First-principles data

With hybrid DFT (HSE06), we obtain for a substitutional magnesium impurity at the zinc site (Mg_Zn) in chalcopyrite zinc silicon arsenide (sublattice concentration 1/10) a computed maximum gap around the Fermi energy of 1.801 eV and a computed energy gap between occupied and unoccupied states of 1.801 eV. Experimentally, undoped ZnSiAs2 (I-42d) has a band gap of 1.7 eV.
Calculations on a sheet of WO2Cl2 with HISS yield a computed maximum gap around the Fermi energy of 3.669 eV and a computed energy gap between occupied and unoccupied states of 3.669 eV.
Calculations on a substitutional nitrogen impurity at the oxygen site (N_O) (site 1 of 6) in TaNbO5 in C2 (sublattice concentration 1/30) with SOGGA11-X yield a computed maximum gap around the Fermi energy of 4.950 eV, a computed energy gap between occupied and unoccupied states of 4.950 eV, a net spin magnetic moment per cell of 1 μ_B and a largest local magnetic moment (spin contribution) of 0.573 μ_B.
With hybrid DFT (HSE06), we obtain for AgHg2I5 in P1 a computed maximum gap around the Fermi energy of 2.371 eV and a computed energy gap between occupied and unoccupied states of 2.371 eV.
With hybrid DFT (HSE06), we obtain for a substitutional tantalum impurity at the zirconium site (Ta_Zr) in MgZrNi2Bi2 in Fdd2 (sublattice concentration 1/4) a computed maximum gap around the Fermi energy of 0.325 eV and a computed energy gap between occupied and unoccupied states of 0.000 eV.
Calculations on a substitutional arsenic impurity at the oxygen site (As_O) (2-fold site) in wolframite-type indium vanadate in P2/c (sublattice concentration 1/16) with DD-r2SCANH yield a computed maximum gap around the Fermi energy of 2.291 eV, a computed energy gap between occupied and unoccupied states of 2.291 eV, a net spin magnetic moment per cell of 1 μ_B and a largest local magnetic moment (spin contribution) of 0.853 μ_B.
With HISS, we obtain for a neutral vacancy on the nitrogen sublattice (V_N) (site 3 of 4) in ZnAl4GeN6 in Cm (36 atoms per supercell) a computed maximum gap around the Fermi energy of 2.170 eV, a computed energy gap between occupied and unoccupied states of 1.450 eV, a net spin magnetic moment per cell of 1 μ_B and a largest local magnetic moment (spin contribution) of 0.100 μ_B.
With GAM, we obtain for La3SbO7 in Cmcm a computed maximum gap around the Fermi energy of 3.162 eV and a computed energy gap between occupied and unoccupied states of 3.162 eV.
With DFT (r2SCAN), we obtain for a substitutional arsenic impurity at the selenium site (As_Se) in AgAlSnSe4 in I-4 (sublattice concentration 1/20) a computed maximum gap around the Fermi energy of 0.711 eV and a computed energy gap between occupied and unoccupied states of 0.711 eV. In experiments on undoped AgAlSnSe4 (tetragonal), the band gap is 1.85 eV.
Calculations on a neutral sulfur antisite on the selenium site (S_Se) in SnPtS3Se in C2/m (48 atoms per supercell) with hybrid DFT (HSE06) yield a computed maximum gap around the Fermi energy of 1.581 eV and a computed energy gap between occupied and unoccupied states of 1.581 eV.
With DD-RSH-CAM, we obtain for US2O9 in P-1 a computed maximum gap around the Fermi energy of 8.211 eV and a computed energy gap between occupied and unoccupied states of 8.211 eV.
Calculations on a substitutional hafnium impurity at the bismuth site (Hf_Bi) in kawazulite (Bi2Te2Se) (sublattice concentration 1/14) with SG4 yield a computed maximum gap around the Fermi energy of 0.522 eV and a computed energy gap between occupied and unoccupied states of 0.000 eV. In the lab, undoped Bi2Te2Se (R-3m) shows a band gap of 0.29 eV (maximum of Bi2Te3-Bi2Se3 alloy series, near this composition).
With DD-r2SCANH, we obtain for RbLiTeCl6 in P312 a computed maximum gap around the Fermi energy of 5.455 eV and a computed energy gap between occupied and unoccupied states of 5.455 eV.
Calculations on a substitutional arsenic impurity at the sulfur site (As_S) (site 3 of 5) in Mg3Cd3S5Te in Cm (sublattice concentration 1/15) with BLYP yield a computed maximum gap around the Fermi energy of 1.189 eV and a computed energy gap between occupied and unoccupied states of 0.000 eV.
Calculations on a neutral vacancy on the selenium sublattice (V_Se) (site 2 of 3) in Pb7Se6Te in P-1 (28 atoms per supercell) with DFT (r2SCAN) yield a computed maximum gap around the Fermi energy of 0.486 eV and a computed energy gap between occupied and unoccupied states of 0.486 eV.
With hybrid DFT (HSE06), we obtain for a neutral vacancy on the thallium sublattice (V_Tl) in Rb4TlF5 in I4 (40 atoms per supercell) a computed maximum gap around the Fermi energy of 3.282 eV, a computed energy gap between occupied and unoccupied states of 1.488 eV, a net spin magnetic moment per cell of 1 μ_B and a largest local magnetic moment (spin contribution) of 0.308 μ_B.
Calculations on a substitutional tin impurity at the phosphorus site (Sn_P) in chalcopyrite magnesium germanium phosphide (sublattice concentration 1/16) with hybrid DFT (HSE06) yield a computed maximum gap around the Fermi energy of 0.878 eV, a computed energy gap between occupied and unoccupied states of 0.878 eV, a net spin magnetic moment per cell of 1 μ_B and a largest local magnetic moment (spin contribution) of 0.323 μ_B. Measurements on undoped MgGeP2 (sphalerite, F-43m) find a band gap of 2.0 eV.
Calculations on neutral hydrogen at an interstitial site (H_i) in Tl3OAt in P63/mmc (30 atoms per supercell) with DD-r2SCANH yield a computed maximum gap around the Fermi energy of 1.510 eV, a computed energy gap between occupied and unoccupied states of 1.510 eV and a net spin magnetic moment per cell of 1 μ_B.
With GW (G0W0 from r2SCAN), we obtain for Pb substituting for Li in LiMnO2 in Fddd (1 in 8) a computed maximum gap around the Fermi energy of 1.975 eV and a computed energy gap between occupied and unoccupied states of 1.975 eV.
Calculations on InGaO3 II with B3LYP yield a computed maximum gap around the Fermi energy of 3.398 eV and a computed energy gap between occupied and unoccupied states of 3.398 eV. As measured, InGaO3 (β-Ga2O3 type, C2/m) has a band gap of 3.3 eV (approximate).
With hybrid DFT (HSE06), we obtain for a substitutional germanium impurity at the bismuth site (Ge_Bi) in MnBi2S4 in I41/amd (sublattice concentration 1/8) a computed maximum gap around the Fermi energy of 0.922 eV, a computed energy gap between occupied and unoccupied states of 0.227 eV, a net spin magnetic moment per cell of 0.999 μ_B and a largest local magnetic moment (spin contribution) of 4.383 μ_B.
With DFT (r2SCAN), we obtain for a neutral vacancy on the nitrogen sublattice (V_N) (site 8 of 8) in In6GaAlN8 in Pm (32 atoms per supercell) a computed maximum gap around the Fermi energy of 1.189 eV and a computed energy gap between occupied and unoccupied states of 0.000 eV.
Calculations on Na4GeO4 (sodium orthogermanate) in P-1 with hybrid DFT (HSE06) yield a computed maximum gap around the Fermi energy of 4.622 eV and a computed energy gap between occupied and unoccupied states of 4.622 eV.
Calculations on a substitutional gallium impurity at the aluminum site (Ga_Al) (site 2 of 6) in Al6BAs7 in R3m (sublattice concentration 1/24) with hybrid DFT (HSE06) yield a computed maximum gap around the Fermi energy of 1.076 eV and a computed energy gap between occupied and unoccupied states of 1.076 eV.
With hybrid DFT (HSE06), we obtain for a 2D form of InSiTe3 a computed maximum gap around the Fermi energy of 1.522 eV and a computed energy gap between occupied and unoccupied states of 1.522 eV.
Calculations on a substitutional platinum impurity at the selenium site (Pt_Se) (site 2 of 2) in epsilon-gallium selenide (sublattice concentration 1/16) with LC-ωPBE yield a computed maximum gap around the Fermi energy of 5.391 eV and a computed energy gap between occupied and unoccupied states of 5.391 eV. Experiment gives undoped GaSe (ε, P-6m2) a band gap of 1.97 eV (single crystal, indirect, optical absorption).
With hybrid DFT (HSE06), we obtain for a neutral Be interstitial in BeCdSe2 in P-4m2 (32-atom cell) a computed maximum gap around the Fermi energy of 1.497 eV and a computed energy gap between occupied and unoccupied states of 1.497 eV.
With HLE17, we obtain for a neutral vacancy on the sulfur sublattice (V_S) in MnC2N2S2 in P-1 (28 atoms per supercell) a computed maximum gap around the Fermi energy of 2.674 eV and a computed energy gap between occupied and unoccupied states of 2.674 eV. Experimentally, undoped MnC2N2S2 (C2/m) has a band gap of 4.2 eV (powder, diffuse reflectance).
With CAM-B3LYP, we obtain for a neutral vacancy on the oxygen sublattice (V_O) in Ba2IrO4 in P4/mmm (28 atoms per supercell) (remark: not the ground state) a computed maximum gap around the Fermi energy of 4.388 eV, a computed energy gap between occupied and unoccupied states of 4.388 eV, a net spin magnetic moment per cell of 8 μ_B and a largest local magnetic moment (spin contribution) of 1.488 μ_B. As measured, Ba2IrO4 (I4/mmm) has a band gap of 0.11 eV (film, 295 K, optical absorption edge).
With sX-LDA, we obtain for a 2D form of LiAlP2S6 a computed maximum gap around the Fermi energy of 3.464 eV and a computed energy gap between occupied and unoccupied states of 3.464 eV.
Calculations on K substituting for Rb in Rb2MnSe2 in Ibam (1 in 12) with BEEF-vdW (remark: not the ground state) yield a computed maximum gap around the Fermi energy of 1.278 eV and a computed energy gap between occupied and unoccupied states of 1.278 eV.
With hybrid DFT (HSE06), we obtain for Mg2SeTe in P4/mmm a computed maximum gap around the Fermi energy of 1.417 eV and a computed energy gap between occupied and unoccupied states of 1.417 eV.